Computed values

Compound, Space group, Case, measured, Functional, Result
MgGeO2(OH)2, Fdd2, -, -, r2SCAN+rVV10, bulk modulus K 169 GPa
F₆MgV₂, P2₁, -, -, r2SCAN+U, mass density 3.72 g/cc; energy above the lowest-energy combination of other phases 43 meV per atom
F₂FeO₃Ru, P1̄, -, -, r2SCAN, calculated E_gap 0.64 eV
Cu₃HfLiTe₄, P4̄3m, -, -, r2SCAN+rVV10, enthalpy of formation -0.52 eV/atom
B₃CoHf₃, Cmcm, -, -, r2SCAN, enthalpy of formation -0.66 eV/atom
PdHg, Pnma, -, PdHg (P4/mmm): volume = 16.91 Å³/atom (diffraction), r2SCAN, average volume per atom 18.4 Å³/atom
CuO₂Sr, Cmcm, transition: Néel, -, "r2SCAN linear response, mean field", mean-field T_N from linear-response exchange constants 483 K
BeMnSiTe₄, I4̄, -, -, r2SCAN+rVV10, enthalpy of formation -0.29 eV/atom